Calculations on monoclinic InZr4SnN4 [Cm] with PBEsol yield a computed band-gap energy of 0.00 eV.
With PBEsol, we obtain for rhombohedral NbMo6 [R-3m] (+1.2% (0001) biaxial strain) a density of states within about 0.2 eV of the Fermi energy of 0.530 states/eV per atom, a total energy per atom referenced to zero strain of 5.128 meV per atom and a mean in-plane normal stress in the tension-positive convention of 4.716 GPa.
Calculations on InAl5N6 [P3m1] (-3% biaxial strain in the (0001) plane) with GW (G₀W₀@PBE) yield a computed minimum direct band gap of 2.354 eV.
Calculations on tetragonal V5CoSi2 [P-4m2] with HSE06 yield an atomic volume of 12.1 Å^3/atom.
Calculations on rhombohedral Sc2SeTe2 [R3m] (+2.4% (0001) biaxial strain) with rev-vdW-DF2 yield a harmonic average of the effective mass of holes over crystal directions of 0.571 m0, a total energy per atom referenced to zero strain of 8.628 meV per atom and a mean in-plane normal stress in the tension-positive convention of 2.080 GPa.
With WC, we obtain for Rb5AgAs2 [R-3m] a computed minimum direct band gap of 0.825 eV.
With r2SCAN, we obtain for Na2Sn2O5 [C2/m] an electron effective mass of 0.33 m0.
Calculations on orthorhombic HfRuGe [Pnma] with PET-OMat-S (machine-learned potential) yield a lowest zone-centre optic mode frequency (negative when imaginary) of 64.76 cm-1.
With LDA, we obtain for MgHg2Se3 [P-3m1] a computed band-gap energy of 0.00 eV.
With HSE06, we obtain for CaTiF5 [C2/c] a ΔHf of -3.86 eV/atom.
With SevenNet-l3i5+D3(BJ) (machine-learned potential), we obtain for hexagonal LaFI2 [P6_3/mmc] (remark: without LO-TO splitting) a highest Γ-point phonon frequency of 239 cm-1.
Experimentally, CoPt3 (Pm-3m) has an ordered moment of 1.64 μB (for Co, polarized neutron diffraction). Calculations on monoclinic CoPt3 [C2/m] (parallel magnetic moments) with PBEsol yield a density of states within about 0.4 eV of the Fermi energy of 1.193 states/eV per atom, an electron spin polarization in an energy window around EF of -26.03 % and a maximum local spin moment of 1.946 μ_B.
With r2SCAN, we obtain for monoclinic ScC2 [C2/m] an atomic volume of 11.2 Å^3/atom.
Calculations on monoclinic CrPS2 [C2/m] with HSE06 yield a computed band-gap energy of 0.00 eV.
In experiments on UBi2 (P4/nmm), the volume is 29.33 Å³/atom (diffraction). With HISS, we obtain for tetragonal UBi2 (uranium dibismuthide) [P4/nmm] (remark: not the ground state; doubtful) an atomic volume of 31.8 Å^3/atom.
With HSE06+D3, we obtain for monoclinic C2H8N2 [P2_1/c] (under an applied pressure of 2 GPa) (remark: doubtful) a harmonic average of the effective mass of holes over crystal directions of 1.097 m0.
Calculations on Fe2CoGe [F-43m] (-1% biaxial strain in the (110) plane) with PBEsol yield a M_orb for the most magnetic atomic species of 0.034 μ_B, a total energy per atom referenced to zero strain of 2.994 meV per atom and a mean in-plane normal stress in the tension-positive convention of -4.311 GPa.
With HSE06, we obtain for rhombohedral Y3C2 [R-3m] (remark: without LO-TO splitting) a highest Γ-point phonon frequency of 555 cm-1.
With PBEsol, we obtain for tetragonal BaMnAs [P4/nmm] a net magnetic moment μ of 0.61 μB/atom.
With WC, we obtain for AlB2 [P6/mmm] (+3% uniaxial strain along [11-20], other dimensions held) a computed band-gap energy of 0.00 eV.
Calculations on monoclinic Y6GeTe3Se2 [C2/m] with MACE-MPA-0 (machine-learned potential) yield a bulk modulus B0 of 60 GPa.
Experiment gives CuGaTe2 (I-42d) a hole mass of 0.65 m_e (powder, doped, 300 K, density-of-states mass from measured Seebeck and Hall data). With TASK, we obtain for chalcopyrite copper gallium telluride [I-42d] (+1.5% strain applied along the [100] axis) a harmonic average of the effective mass of holes over crystal directions of 0.224 m0.
Calculations on orthorhombic ordered PbS0.2Te0.8 [Imm2] with PBEsol (remark: doubtful) yield a harmonic average of the effective mass of holes over crystal directions of 0.124 m0.
With PBEsol, we obtain for tetragonal ordered Sr2Zn0.5Cd0.5Si2OS6 [P-4] (remark: doubtful) a harmonic average of the effective mass of holes over crystal directions of 1.146 m0.